DFT results

LDA+SOC gives AuSnAs (space group P3m1) (remark: doubtful: it includes the strain energy of another functional's geometry) a heat of formation of -0.05 eV/atom.

GW (G₀W₀@HSE06) predicts that MgZnO₂ (space group P4/mmm) ((3,3) superlattice) has a calculated electronic band gap of 4.49 eV. Experimentally, MgZnO2 (alloy, P63mc) has a band gap of 4.5 eV (film).

MACE-MPA-0 (machine-learned potential) gives CdZnSi2SbP3 (space group P1) a lowest ω_opt(Γ) (< 0 if imaginary) of 65.35 cm⁻¹.

Stillinger-Weber (force field) gives CdZn₄Se₂Te₃ (space group R3m) (under uniaxial strain of -2% in the [11̄00] direction) (remark: without LO-TO splitting) an ω_max(Γ) of 316 cm⁻¹.

PET-OMat-S (machine-learned potential) predicts that Ti₄RuAg (space group P4/mmm) has a heat of formation of -0.28 eV/atom.

MACE-MPA-0 (machine-learned potential) predicts that Zr4CdGa (space group I422) (-1% uniaxial strain along [110]) has a lowest ω_opt(Γ) (< 0 if imaginary) of 51.02 cm⁻¹.

PBEsol+DMFT predicts that CsVI₃ (space group P6₃/mmc) (remark: not the ground state) has a maximum long-time d-shell magnetic moment in the paramagnetic phase of 3.003 Bohr magnetons and a max. instantaneous d moment of 3.089 Bohr magnetons.

r²SCAN+D3(BJ) predicts that Y₈Si₅C (space group I4̄) has a V/N of 22.9 Å3/atom.